With PET-OMat-S (machine-learned potential), we obtain for Ti₈Co₅Ir₃ [I4/mmm] a formation energy from the elements of -0.58 eV/atom. Calculations on CsRb₂Au₃SbAs [Cm] with DFT (r2SCAN) yield a photon energy at which the absorption coefficient reaches 10 μm⁻¹ of 2.070 eV, a R(589 nm) of 37.64 %, a real part of the complex refractive index at 589 nm of 4.093, a k (589 nm) of 0.564, a real part of the complex refractive index at 193 nm of 1.319 and a k (193 nm) of 1.190. With GAM, we obtain for a Ca-on-La substitution (Ca_La) in BaLaCuSe₃ [Pnma] (sublattice concentration 1/8) (remark: doubtful: it includes the strain energy of another functional's geometry) a substitutional energy of 1.61 eV. With vdW-DF, we obtain for Sn substituting for Sb in CdSb2O6 [P-31m] (1 in 6) a calculated widest band gap in the vicinity of the Fermi level of 1.615 eV and a calculated occupied-unoccupied gap of 0.000 eV. In the lab, CdSb2O6 (P-31m) shows an optical gap of 3.48 eV (at an unstated temperature, from a diffuse-reflectance Tauc plot, on a powder). Calculations on the VCrMnGe (110) surface [F4̄3m] (d_slab = 6.1 Å) with DFT-PBEsol (remark: doubtful) yield a magnetization M of 0.68 μB/atom. Calculations on a Sr-on-Gd substitution (Sr_Gd) in zircon-type GdVO₄ (sublattice concentration 1/6) with hybrid DFT (HSE06) (remark: doubtful: it includes the strain energy of another functional's geometry) yield a substitutional energy of 5.28 eV. With DFT-PBEsol, we obtain for SnGe₃C₄ [Cm] (remark: doubtful: it relaxed to a cell whose proportions differ from the given one's by over 8%) a reciprocal of the direction-averaged inverse hole effective mass of 0.076 m_e and an energy relative to the composition-weighted average of GeC and SnC in their Cmmm forms of 26.48 meV atom⁻¹. Calculations on a Nb-on-Mg substitution (Nb_Mg) in wurtzite-derived Mg₂PN₃ (sublattice concentration 1/12) with DFT (r2SCAN) (remark: doubtful: two programs disagree under PBEsol) yield a maximum site-projected spin moment of 1.426 μB. Calculations on Zr₆CuAs₂ [P6̄2m] with DFT (LDA) yield a density of electronic states g(E) within roughly 0.2 eV on either side of the Fermi level of 0.952 states/eV per atom. Calculations on Ga₃Al₄N₇ [R3̄m] with hybrid DFT (HSE06) yield an a-axis lattice constant of 2.906 Å and a c lattice constant of 49.85 Å. Calculations on CaFe₂SiP [I4mm] with LDA+SOC yield a density of electronic states g(E) within roughly 0.2 eV on either side of the Fermi level of 0.800 states/eV per atom. With hybrid DFT (HSE06), we obtain for a neutral vacant Ti site (Va_Ti) in Ti₂TaZn₆ [P6/mmm] (27 atoms/cell) a density of electronic states g(E) within roughly 0.4 eV on either side of the Fermi level of 0.439 states/eV per atom. Calculations on BaCaZnAs₂ [Cmc2₁] with hybrid DFT (HSE06) yield an a-axis lattice constant of 4.353 Å, a lattice constant b of 17.31 Å, a c lattice constant of 7.130 Å, a theoretical density of 4.854 g/cm^3, a mean nearest-neighbour distance of 2.804 Å and a minimum interatomic distance of 2.568 Å. Calculations on the (11-20) surface of HgZn4S2Te3 [R3m] (6.2 Å film) with hybrid DFT (HSE06) (remark: doubtful: it includes the strain energy of another functional's geometry) yield a surface energy σ of 0.18 J/m^2. With MACE-MPA-0 (machine-learned potential), we obtain for HfZr₂Ru₃Ge₂Si [Amm2] a bulk elastic modulus of 210 GPa. Calculations on CaLaCo₄As₄ [P4/mmm] with DFT (r2SCAN) (remark: doubtful) yield a VRH shear modulus G of 52.68 GPa, a Young's modulus (Voigt–Reuss–Hill average) of 133.6 GPa, a C11 of 207.3 GPa, a C12 of 36.94 GPa, a C13 of 78.17 GPa and a C33 of 98.81 GPa. Calculations on the Ti₃FeRh₂ (101) surface [P4/mmm] (d_slab = 8.4 Å) with HISS (remark: doubtful: it includes the strain energy of another functional's geometry) yield a surface energy σ of 2.83 J/m^2. Calculations on a thin film exposing the (101) face of Mn₃N₂ (~11 Å thick, outermost Mn replaced by Cd) with DFT-PBEsol yield a spin polarization near the Fermi level of -28.48 % and a maximum site-projected spin moment of 2.415 μB. Calculations on the RbHS (112̄0) surface [R3m] (d_slab = 15.5 Å) with hybrid DFT (HSE06) yield an E_vac − E_CBM of 1.38 eV. Calculations on a Ga-on-Si substitution (Ga_Si) in CaRuPtSi₂ [I4̄m2] (sublattice concentration 1/10) with PET-OMat-S (machine-learned potential) yield a substitutional energy of 0.59 eV. Calculations on a sheet of Sn2Ge2S3Se5 [Pm] (2 layers) with HSE06+D3 yield a calculated E_g (direct) of 1.108 eV. With DFT (r2SCAN), we obtain for Ti₈FeCo₇ [Cmmm] (middle impurity pair) a density of electronic states g(E) within roughly 0.4 eV on either side of the Fermi level of 0.573 states/eV per atom, a spin polarization near the Fermi level of 60.67 %, a M_tot per cell of 12.32 μB, a maximum site-projected spin moment of 1.435 μB and a binding energy E_b of the defect pair (negative for attraction) of 0.010 eV. Calculations on a Cl-on-Br substitution (Cl_Br) in vacancy-ordered double perovskite K₂RuBr₆ (sublattice concentration 1/24) with DFT (r2SCAN) (remark: doubtful: the cells may be in different spin or electronic states, so their differences needn't come from the stated change) yield a density of electronic states g(E) within roughly 0.4 eV on either side of the Fermi level of 0.292 states/eV per atom. Calculations on the In₃PAs₂ (100) surface [Imm2] (d_slab = 8.5 Å) with hybrid DFT (HSE06) yield a calculated E_g (direct) of 1.667 eV. When bulk In3PAs2 (alloy, F-43m) is measured, the band gap is 0.7 eV (0 K, transmission edge and photoluminescence). Calculations on the (11-20) surface of NaMgCuF6 [P312] (7.7 Å film) with DFT (r2SCAN) (remark: doubtful: the run may have ended in a false, metastable or unconverged electronic or spin state) yield a maximum site-projected spin moment of 1.223 μB. Calculations on the (101) surface of LaCoSb2 [P4/nmm] (8.0 Å film) with MACE-MPA-0 (machine-learned potential) yield a surface energy σ of 0.59 J/m^2. Calculations on the (110) surface of CdZnS2 [Pmn21] (13.7 Å film) with DFT (r2SCAN) yield an E_vac − E_CBM of 3.99 eV. With DFT-PBEsol, we obtain for a neutral Bi-on-Sb antisite defect (Bi_Sb) (site 1 of 2) in Y₆As₂Sb₃Bi [P1̄] (36 atoms/cell) a density of electronic states g(E) within roughly 0.4 eV on either side of the Fermi level of 0.169 states/eV per atom. Calculations on Cs₃RbMg₄P₄ [I4mm] with hybrid DFT (HSE06) yield a formation energy from the elements of -0.69 eV/atom. Calculations on ZrTi₂Fe₂Cu [I4mm] with DFT (r2SCAN) yield a cell volume per atom of 14.3 Å³/atom. Calculations on a Mg-on-Sn substitution (Mg_Sn) in RuSn₂ [I4/mcm] (sublattice concentration 1/16) with optB88-vdW (remark: doubtful: it includes the strain energy of another functional's geometry) yield a substitutional energy of -0.22 eV. With DFT (LDA), we obtain for the Al (101̄1) surface [R3̄m] (d_slab = 12.2 Å) a calculated E_gap of 0.00 eV. In experiments on bulk Al (phase not stated), the band gap is 0 eV (a metal, no gap).